LaRhAs (I41md): theory against experiment

Lattice constant c. Calculations give 14.97 Å with r2SCAN. Experiment gives 14.95 Å (diffraction).

Volume. Calculations give 22.33 Å³/atom with PET-OMat-S (machine-learned potential), 22.26 Å³/atom with PBE, 21.77 Å³/atom with r²SCAN+rVV10, 24.47 Å³/atom with vdW-DF2, 22.26 Å³/atom with SevenNet-l3i5 (machine-learned potential), 22.03 Å³/atom with r2SCAN, 22.03 Å³/atom with r²SCAN+SOC, 21.14 Å³/atom with SOGGA, 21.57 Å³/atom with SCAN+rVV10, 22.92 Å³/atom with rVV10, 21.68 Å³/atom with HISS, 21.38 Å³/atom with PBEsol and 21.76 Å³/atom with HSE06. Experiment gives 21.84 Å³/atom (diffraction).

Lattice constant a. Calculations give 4.201 Å with r2SCAN. Experiment gives 4.187 Å (diffraction).